Q: What does GGA-PBE give for orthorhombic GaInAsSb (Pmm2)?
A: The a is 4.360 Å, the b-axis length is 4.393 Å, the unit-cell parameter c is 6.232 Å, the calculated density is 5.304 g cm⁻³ and the mean NN distance is 2.626 Å.

Q: What does GGA-PBEsol give for GeSc2Te4 (I-4m2)?
A: The a is 5.821 Å, the unit-cell parameter c is 11.53 Å, the calculated density is 5.719 g cm⁻³ and the mean NN distance is 2.881 Å.

Task: estimate the GGA-PBEsol result for Bh CoPt (P-6m2) (at 6 GPa).
Answer: a 2.661 Å, unit-cell parameter c 4.170 Å, calculated density 16.50 g cm⁻³, mean NN distance 2.590 Å, shortest bond length from Co to its first coordination sphere 2.590 Å and maximum distance from Co to its first-shell neighbors 2.661 Å
Measurements on CoPt (P4/mmm) at ambient pressure find a density of 15.5 g/cm³.

Task: estimate the GGA-PBE result for CuCo2Ge2 (Pmma).
Answer: a 5.014 Å, b-axis length 3.873 Å and unit-cell parameter c 6.688 Å

Q: What does GGA-PBEsol give for scheelite-type NaO$_{4}$I (I4$_{1}$/a)?
A: The a is 5.340 Å, the unit-cell parameter c is 11.72 Å, the calculated density is 4.250 g cm⁻³ and the mean NN distance is 1.914 Å.
As measured, NaO4I (I41/a) has a = 5.34, c = 11.956 Å (scheelite, 303 K, X-ray powder diffraction) and a density of 4.17 g/cm³.

Task: estimate the GGA-PBEsol result for Bi2RuFeO6 (R3) (+2.4% uniaxial strain along [0001]).
Answer: a 5.588 Å, unit-cell parameter c 13.61 Å, calculated density 9.085 g cm⁻³, mean NN distance 2.067 Å, shortest bond length from Ru to its first coordination sphere 2.021 Å and maximum distance from Ru to its first-shell neighbors 2.027 Å

Task: estimate the GGA-PBE result for Ag5Pb2O6 (P-31m).
Answer: a 6.056 Å, unit-cell parameter c 6.503 Å, calculated density 8.440 g cm⁻³ and mean NN distance 2.184 Å
As measured, Ag5Pb2O6 (P-31m) has a = 5.932, c = 6.41 Å (hexagonal layered, Kagome silver layers, powder, diffraction).

Q: What does r2SCAN+D3(BJ) give for Hf3ZrSe8 (C2/m) (P-3m1 order)?
A: The a is 12.38 Å, the b-axis length is 7.519 Å, the unit-cell parameter c is 6.498 Å, the calculated density is 6.911 g cm⁻³ and the mean NN distance is 2.664 Å.

Q: What does GGA-PBEsol give for hexagonal Ti$_{6}$SeS$_{5}$ (P$\bar{6}$m2) (-1.5% biaxial strain parallel to (0001))?
A: The a is 3.183 Å, the unit-cell parameter c is 19.61 Å, the calculated density is 5.081 g cm⁻³, the mean NN distance is 2.448 Å, the shortest bond length from Ti to its first coordination sphere is 2.431 Å and the maximum distance from Ti to its first-shell neighbors is 2.551 Å.

Task: estimate the PBE+D3(BJ) result for trigonal MoTi$_{3}$S$_{7}$Se (P3m1) (+3.6% strain applied along the [11$\bar{2}$0] axis).
Answer: a 3.275 Å, unit-cell parameter c 23.51 Å, calculated density 4.035 g cm⁻³, mean NN distance 2.420 Å, shortest bond length from S to its first coordination sphere 2.387 Å and maximum distance from S to its first-shell neighbors 2.450 Å

Q: What does GGA-PBEsol give for orthorhombic Zn$_{2}$MgO$_{3}$ (Imm2)?
A: The a is 3.234 Å, the b-axis length is 9.664 Å, the unit-cell parameter c is 4.529 Å, the calculated density is 4.763 g cm⁻³, the mean NN distance is 1.967 Å and the shortest bond length from Mg to its first coordination sphere is 1.961 Å.

Q: What does GGA-PBEsol give for tetragonal Ni$_{2}$SeO (P4/mmm)?
A: The a is 3.265 Å, the unit-cell parameter c is 4.542 Å, the calculated density is 7.285 g cm⁻³, the mean NN distance is 2.271 Å, the shortest bond length from Se to its first coordination sphere is 2.271 Å and the maximum distance from Se to its first-shell neighbors is 2.308 Å.

Task: estimate the rev-vdW-DF2 result for monoclinic Sn$_{7}$GeO$_{8}$ (Cm).
Answer: a 5.089 Å, b-axis length 4.612 Å, unit-cell parameter c 23.96 Å, calculated density 6.091 g cm⁻³, mean NN distance 2.122 Å and β (conventional cell) 90.72 degrees

Q: What does r²SCAN give for rhombohedral Al$_{4}$InSb$_{5}$ (R3m)?
A: The a is 4.426 Å, the unit-cell parameter c is 54.14 Å, the calculated density is 4.510 g cm⁻³, the mean NN distance is 2.686 Å, the shortest bond length from In to its first coordination sphere is 2.771 Å and the maximum distance from In to its first-shell neighbors is 2.826 Å.

Task: estimate the LDA result for monoclinic HfTi$_{2}$CrN$_{4}$ (P2/m).
Answer: a 5.109 Å, b-axis length 3.017 Å, unit-cell parameter c 5.185 Å, calculated density 8.439 g cm⁻³, mean NN distance 2.087 Å and β (conventional cell) 109.8 degrees

Task: estimate the PBE+U result for BaCoNiF6 (Cc).
Answer: a 5.426 Å, b-axis length 9.376 Å, unit-cell parameter c 11.16 Å and β (conventional cell) 90.00 degrees

Q: What does r²SCAN give for orthorhombic MoIrO$_{5}$ (Amm2) (+3.6% biaxial strain parallel to (001))?
A: The a is 3.897 Å, the b-axis length is 4.066 Å, the unit-cell parameter c is 12.21 Å, the calculated density is 6.318 g cm⁻³, the mean NN distance is 1.919 Å and the shortest bond length from O to its first coordination sphere is 1.767 Å.

Q: What does GGA-PBE give for MnRuO3 (R3c) (-2% biaxial strain in the (0001) plane)?
A: The a is 4.907 Å, the unit-cell parameter c is 14.63 Å, the calculated density is 6.660 g cm⁻³, the mean NN distance is 1.947 Å, the shortest bond length from O to its first coordination sphere is 1.925 Å and the maximum distance from O to its first-shell neighbors is 2.107 Å.

Task: estimate the GGA-PBE result for orthorhombic Pb$_{2}$Co$_{4}$Sr (Fmmm).
Answer: a 7.822 Å, b-axis length 11.71 Å and unit-cell parameter c 11.78 Å

Q: What does GGA-PBE give for a sheet of Bi4SeTe5 (-1% uniaxial strain along a shortest lattice vector)?
A: The a is 4.335 Å, the b-axis length is 7.606 Å, the mean NN distance is 3.050 Å, the thickness between the outermost atoms is 7.668 Å, the shortest bond length from Se to its first coordination sphere is 2.876 Å and the maximum distance from Se to its first-shell neighbors is 2.907 Å.

Q: What does GGA-PBEsol give for LiHNb2O6 (R3) (at 3 GPa)?
A: The a is 4.819 Å, the unit-cell parameter c is 14.07 Å, the calculated density is 5.102 g cm⁻³, the mean NN distance is 1.731 Å, the shortest bond length from Nb to its first coordination sphere is 1.861 Å and the maximum distance from Nb to its first-shell neighbors is 2.042 Å.

Q: What does GGA-PBEsol give for tetragonal AlTi (P4/nmm) (+3% strain applied along the [110] axis)?
A: The a is 2.970 Å, the unit-cell parameter c is 7.344 Å, the calculated density is 3.838 g cm⁻³, the mean NN distance is 2.729 Å, the shortest bond length from Ti to its first coordination sphere is 2.729 Å and the maximum distance from Ti to its first-shell neighbors is 2.970 Å.
In the lab, unstrained AlTi (γ, P4/mmm) shows a density of 3.7 g/cm³.

Q: What does GGA-PBEsol give for tetragonal SnSrN$_{2}$ (P4/nmm) (P = 20 GPa)?
A: The a is 3.804 Å, the unit-cell parameter c is 7.915 Å, the calculated density is 6.795 g cm⁻³, the mean NN distance is 2.079 Å and the average nearest-neighbor distance at the 5-coordinate Sn site is 2.069 Å.

Q: What does GGA-PBEsol give for orthorhombic Sn$_{8}$PdPt (C222) (+2% strain applied along the [100] axis)?
A: The a is 6.547 Å, the b-axis length is 11.31 Å, the unit-cell parameter c is 6.370 Å, the calculated density is 8.814 g cm⁻³, the mean NN distance is 2.782 Å and the shortest bond length from Sn to its first coordination sphere is 2.780 Å.